Computed values

Compound	Symmetry	Case	Theory	Remark	Result	measured
B31 NiSi (1 0 0) surface	-	d_slab = 7.6 Å	DFT (LDA)	-	work function 5.0 eV	NiSi (Pnma): work function 4.82 eV
IrInBi	F-43m	-	DFT (LDA)	-	electronic DOS in a window of about ±0.4 eV centered on the Fermi energy 0.469 states/eV per atom	-
ordered CsI0.5Br0.5	P4/mmm	-	DFT-HSE06	-	theoretical largest spacing between adjacent energy levels near the Fermi level 5.130 eV; theoretical highest occupied to lowest unoccupied eigenvalue gap 5.130 eV	-
Hf2CN (1 1 0) surface	P4/mmm	d_slab = 4.6 Å	DFT-r2SCAN	-	work function 2.5 eV	-
Ni3S2	R32	(0001) surface, 9.5 Å film	DFT-PBE	-	theoretical E_g 0.0 eV	bulk Ni3S2 (R32): band gap 0 eV (a metal, no gap)
V6OsGe	Pm-3	Sb on the Ge site (Sb_Ge), sublattice concentration 1/4	PET-OMAD-S (machine-learned potential)	-	energy of substitution 0.7 eV	-
InGaAl2O6	R3	-	DFT-PBE	-	ΔH_f -2.3 eV/atom	-
pyrite-type CuSe2	-	-	DFT (LDA)	-	average volume per atom 18 Å³ per atom	CuSe2 (Pnnm): volume 19.43 Å³/atom (diffraction)
Pd5Cu2 (1 0 0) surface	C2/m	d_slab = 10.9 Å	PET-OMat-S (machine-learned potential)	-	surface formation energy 1.5 J m⁻²	-
Ge3Si3N8	R-3m	-	PBE+D3	doubtful: it includes the strain energy of another functional's geometry	ΔH_f -0.6 eV/atom	-
W	-	(110)-oriented film, ca. 11 Å thick	DFT (LDA)	-	electronic DOS in a window of about ±0.2 eV centered on the Fermi energy 0.739 states/eV per atom	-
MoNbS2Se2	P-6m2	neutral Se vacancy (V_Se), supercell of 24 atoms	PBE+D3(BJ)	-	electronic DOS in a window of about ±0.4 eV centered on the Fermi energy 0.319 states/eV per atom	-
monoclinic InSe	C2/m	-	r2SCAN+D3(BJ)	-	cell length a 11.72 Å; b-axis lattice constant 4.103 Å; c lattice constant 4.761 Å; density ρ 5.994 g cm⁻³; avg. NN distance r_NN 2.676 Å; ∠(a, c) of the conventional cell 110.3 degrees	InSe (phase not stated): density 5.55 g/cm³
AuCuSn2 (10-10) surface	P-3m1	d_slab = 14.7 Å	RPBE	-	surface formation energy 0.6 J m⁻²	-
InGaP2	P3m1	(11-20) surface, 8.0 Å film	DFT-PBEsol	-	E_vac − E_CBM 3.8 eV	-
Ge2Si (11-20) surface	P3m1	hydrogen-terminated film, 4.0 Å thick	DFT-PBE	doubtful: it includes the strain energy of another functional's geometry	surface formation energy with respect to the bulk and H2 molecules 0.240 J m⁻²	-